Simulation summary

Within DFT-r2SCAN, LaEuAl2O6 (space group Imm2) is found to have a V/N of 10.7 Å³ per atom.
Within r2SCAN+rVV10, trigonal AuTe2Y (space group #164) is found to have a theoretical density of 8.10 g/cm3, a formation energy ΔE_cp relative to the most competing phases of 159 meV/atom and a cohesive energy E_c of 4.20 eV atom⁻¹.
Within DFT-r2SCAN, hexagonal As2MoV (space group #194) is found to have an E_f of -0.45 eV atom⁻¹.
Within r2SCAN+rVV10, ZrBr (space group P3m1) is found to have a V/N of 24.8 Å³ per atom. In experiments on ZrBr (R-3m), the volume is 24.86 Å³/atom (diffraction).
cubic K2NbO6Ru (space group #225) was studied in DFT-r2SCAN, where its theoretical density equals 5.01 g/cm3 and its cohesive energy E_c equals 5.24 eV atom⁻¹.
cubic HgO4Y2 (space group #227) was studied in DFT-PBE, where its E_f equals -2.55 eV atom⁻¹.
Within r2SCAN+rVV10, hexagonal As3HSr5 (space group #193) is found to have a theoretical density of 4.52 g/cm3, a formation energy ΔE_cp relative to the most competing phases of -32 meV/atom and a cohesive energy E_c of 3.64 eV atom⁻¹.
Within r2SCAN+U, K2Ni2F9 (space group P3m1) is found to have a highest magnetic moment on any atom of 2.08 μB and a saturation magnetic polarisation J_s of 0.19 T.
Within r2SCAN+U, orthorhombic LaCoO3 (lanthanum cobaltite) (space group #55) is found to have an E_f of -2.52 eV atom⁻¹. Measurements on LaCoO3 (R-3c) find a formation enthalpy of -1232 kJ/mol (powder, 298.15 K, acid solution calorimetry).
Within r2SCAN+rVV10, tetragonal BrMn2N (space group #123) is found to have a highest magnetic moment on any atom of 3.57 μB, a saturation magnetic polarisation J_s of 0.00 T and a lowest energy among non-FM spin configurations, referenced to FM of -341 meV per magnetic atom.
hexagonal AlGdNi (space group #189) was studied in DFT-r2SCAN, where its bulk elastic modulus equals 94 GPa.
tetragonal Ga4ScV2 (space group #139) was studied in DFT-PBE, where its theoretical density equals 6.44 g/cm3, its formation energy ΔE_cp relative to the most competing phases equals -43 meV/atom, its cohesive energy E_c equals 4.03 eV atom⁻¹ and its D(E_F) equals 0.50 per eV per atom.